At the PBE0@PBE level, Mg2CdZnO4 in P4mm, no. 99 shows a theoretical direct gap E_g,dir of 4.369 eV.
At the B3LYP level, cubic Li3Sb ((111) biaxial strain, ε = -1.2%) shows a theoretical direct gap E_g,dir of 3.602 eV. In the lab, Li3Sb (Fm-3m) shows a smallest direct gap of 3.1 eV (film, optical).